{"formula": "B3 beryllium sulphide", "xc": "MACE-MPA-0 (a learned potential that was trained on PBE), at its own relaxed structure and not DFT's", "average volume per atom [A^3/atom]": 14.3}
{"formula": "uvarovite garnet Ca3Cr2Si3O12", "xc": "RPBE", "average volume per atom [A^3/atom]": 11.5, "measured": "volume 10.79 Å³/atom (diffraction)"}
{"formula": "ZrIrSn", "sg": "P-62c", "xc": "DFT (r2SCAN)", "average volume per atom [A^3/atom]": 19.2, "measured": "ZrIrSn (P-62m): volume 18.88 Å³/atom (diffraction)"}
{"formula": "K3GdF6", "sg": "P21/c", "xc": "AM05", "average volume per atom [A^3/atom]": 19.5}
{"formula": "barium nickel fluoride", "sg": "Cmc21", "xc": "r²SCAN+rVV10", "average volume per atom [A^3/atom]": 14.1, "measured": "volume 14.59 Å³/atom (296 K, diffraction)"}
{"formula": "tetragonal pentavanadium trisilicide", "xc": "r²SCANh", "average volume per atom [A^3/atom]": 12.7, "measured": "volume 13.21 Å³/atom (diffraction)"}
{"formula": "caesium metavanadate", "sg": "Pbcm", "xc": "DFT (r2SCAN)", "average volume per atom [A^3/atom]": 19.6, "measured": "volume 19.11 Å³/atom (diffraction)"}
{"formula": "monoclinic germanium phosphide", "sg": "C2/m", "xc": "DFT (PBE)", "remark": "it relaxed far from the starting structure", "average volume per atom [A^3/atom]": 24.9, "measured": "volume 20.75 Å³/atom (90 K, diffraction)"}
{"formula": "AlB2-type TiB2", "sg": "P6/mmm", "xc": "B3LYP", "average volume per atom [A^3/atom]": 8.6, "measured": "volume 8.59 Å³/atom (diffraction)"}
{"formula": "rhombohedral Bi2Te3", "sg": "R-3m", "xc": "rVV10", "average volume per atom [A^3/atom]": 36.6, "measured": "volume 33.87 Å³/atom (diffraction)"}
{"formula": "rutile-type osmium dioxide", "xc": "DFT (PBE)", "average volume per atom [A^3/atom]": 10.9, "measured": "volume 10.75 Å³/atom (diffraction)"}
{"formula": "Yb2Ni12P7", "sg": "P-6", "xc": "r²SCAN+D4", "average volume per atom [A^3/atom]": 12.0, "measured": "volume 12.36 Å³/atom (diffraction)"}
{"formula": "Ba2In2Se5", "sg": "Pbca", "xc": "vdW-DF3-opt2", "average volume per atom [A^3/atom]": 30.5, "measured": "volume 30.57 Å³/atom (diffraction)"}
{"formula": "L12 TmIn3", "xc": "PBE0", "average volume per atom [A^3/atom]": 24.1, "measured": "volume 23.72 Å³/atom (diffraction)"}
{"formula": "K3Ta2AsS11", "sg": "Cc", "xc": "DFT (LDA)", "average volume per atom [A^3/atom]": 22.5, "measured": "volume 24.22 Å³/atom (100 K, diffraction)"}
{"formula": "rock-salt magnesium sulphide", "sg": "Fm-3m", "xc": "rev-vdW-DF2", "average volume per atom [A^3/atom]": 17.7, "measured": "volume 17.61 Å³/atom (diffraction)"}